| crystal | symmetry | system | theory | remark | result | lab value |
|---|---|---|---|---|---|---|
| Sb8Te3S9 | Pm | - | r2SCAN+D3(BJ) | - | enthalpy of formation -0.3 eV per atom | - |
| Fr2RbH3 | I4/mmm | -2% equibiaxial strain in (100) | HSEsol+SOC | - | computed minimum direct energy gap 2.813 eV | - |
| Ba2ZnF6 | P-3m1 | -1.5% axial strain in the [0001] direction | r2SCAN | - | strain energy per atom 0.901 meV/atom; stress along the uniaxial loading direction (positive for tension) -1.335 GPa | - |
| CaPdSiN | P4/nmm | - | PBEsol | - | bulk modulus K 120 GPa | - |
| Pb2CdSnTe4 | R3m | - | B3LYP | - | computed minimum direct energy gap 1.329 eV | - |
| LaSbS2F2 | Pmn2_1 | +2.25% equibiaxial strain in (001) | PET-OMAD-S (machine-learned potential) | - | cell volume per atom 19 A^3/atom | - |
| CaCdF4 | I4_1/amd | - | r2SCAN | - | lowest Γ-point phonon frequency excluding acoustic modes (imaginary reported as negative) 93.87 cm⁻¹; mean electronic dielectric constant ε∞ 2.401; orientationally averaged refractive index in the long-wavelength limit 1.550; Δn (ne − no) 0.002 | - |
| CsRbLi4BiSb | Pmm2 | - | TASK | doubtful | harmonic mean of the directional hole effective masses 0.443 m₀ | - |
| AlVO4 | F-43m | - | LAK | - | computed minimum direct energy gap 3.832 eV | - |
| TiFe2Pb | Fm-3m | - | SCAN | - | enthalpy of formation 0.2 eV per atom | - |
| ZnAl2Te4 | Fd-3m | - | LDA | - | relative total energy (P-42m phase taken as zero) 24.75 meV/atom | - |
| Au5AgZn | P4/mmm | - | HSE06 | - | computed electronic band gap 0.0 eV | - |
| SrZnSi | P6_3/mmc | - | r2SCAN | - | crystal density 4.206 g/cc; mean nearest-neighbour (NN) spacing 2.760 angstrom; unit-cell parameter a 4.274 angstrom; lattice parameter c 9.038 angstrom; ⟨dNN⟩ (Sr site, 12-fold coordination) 3.346 angstrom | density 4.13 g/cm³ (Ni2In type, direct density measurement), a = 4.3, c = 9.02 Å (Ni2In type, X-ray diffraction) |
| LiFeCl6 | P-1 | on the lattice of LiRuCl6 | PET-OMat-S (machine-learned potential) | - | ω_max(Γ) of the simulation cell 316.9 cm⁻¹ | - |
| RbCs2NbO4 | I-42m | - | SevenNet-0 (machine-learned potential) | - | bulk modulus K 23 GPa | - |
| N | C2/c | external pressure of 2 GPa | TASK | - | computed minimum direct energy gap 8.194 eV | N2 (Pa-3): optical gap 8.5 eV (film, 6 K, VUV absorption) |
| KLiZn3O4 | Cm | - | r2SCAN | - | unit-cell parameter a 11.51 angstrom; b 3.314 angstrom; lattice parameter c 8.098 angstrom; crystal density 4.613 g/cc; mean nearest-neighbour (NN) spacing 2.024 angstrom; angle between the a and c axes of the conventional cell 134.5 deg | - |
| Ge5SiN8 | F-43m | +0.75% equibiaxial strain in (111) | HSE06 | - | computed minimum direct energy gap 3.182 eV | - |
| Ti2VPt | P4/mmm | - | PBEsol | - | computed electronic band gap 0.0 eV | - |
| Na2TlNbO4 | I-42m | -2% biaxial strain in the (001) plane | GAM | without LO-TO splitting | highest Γ-point phonon frequency 771 cm⁻¹ | - |
| La2Rh2AlSi | P4mm | - | PBEsol | - | stiffness matrix element C33 88.48 GPa; stiffness matrix element C44 23.24 GPa; Poisson's ratio from the Hill-averaged bulk and shear moduli 0.277; aggregate compressional wave velocity VP 4.222 km s⁻¹; transverse wave speed cT in a polycrystalline solid 2.345 km s⁻¹; Debye temperature from elastic constants 280.7 K | - |
| TiAl | Pm-3m | in the FeAl lattice | HSEsol | - | computed electronic band gap 0.0 eV | unstrained TiAl (phase not stated): band gap 0 eV (metallic, no gap) |
| TiCu4Al3 | I4/mmm | - | r2SCAN | - | enthalpy of formation -0.2 eV per atom | - |
| NbW5Mo2 | I4/mmm | - | PET-OMAD-S (machine-learned potential) | - | VRH shear modulus G 103.2 GPa; VRH Young's modulus 274.5 GPa; stiffness matrix element C11 416.3 GPa; stiffness matrix element C12 195.3 GPa; stiffness matrix element C13 193.6 GPa; stiffness matrix element C33 417.4 GPa | - |